Computed values

cubic intermetallic ZrCoBi in No. 216 by GW (G₀W₀@PBE) => calculated smallest direct gap 1.766 eV
orthorhombic intermetallic Ni₅Al₃ in No. 65 by r²SCAN+rVV10 (remark: doubtful: the k-mesh, or the interpolation on it, may be too coarse) => density of states within about 0.2 eV of the Fermi level 0.457 states/eV per atom
orthorhombic intermetallic NbMo₃ in No. 65, -1% uniaxial strain along [010] by optB88-vdW => density of states within about 0.2 eV of the Fermi level 0.534 states/eV per atom, mean Fermi velocity 7.017 10⁵ m/s, energy relative to the unstrained cell 1.354 meV/atom, uniaxial stress, positive in tension -2.690 GPa
B19 WIr in Pmma by DFT (PBEsol) => volume 14.7 Å³ per atom [measured: volume = 14.78 Å³/atom (diffraction)]
tetragonal Ba₂ScSbO₆ in No. 123 by r2SCAN meta-GGA (remark: without LO-TO splitting) => top optical phonon 715 cm⁻¹
monoclinic Sc₂OSeTe in No. 8 by DFT (PBEsol) (remark: doubtful: the cells may differ in a second way, such as a distortion that only some of them made, so their differences needn't come from the stated change) => energy of formation -2.02 eV per atom
CrWMoC2 in R3m, on the lattice of TiWMoC2 by DFT (PBE) => mean distance to the nearest neighbour 2.092 Å, mean distance from the Cr site to its 3 nearest neighbours 1.969 Å
monoclinic ordered Ta₀.₂₅Nb₀.₇₅WMo in No. 8, -1.5% uniaxial strain along [100] by DFT (PBE) => lattice constant a 8.976 Å, lattice constant b 6.445 Å, lattice constant c 7.208 Å, density 13.23 g/cm³, mean distance to the nearest neighbour 2.743 Å, shortest distance from Ta to its first shell of neighbours 2.762 Å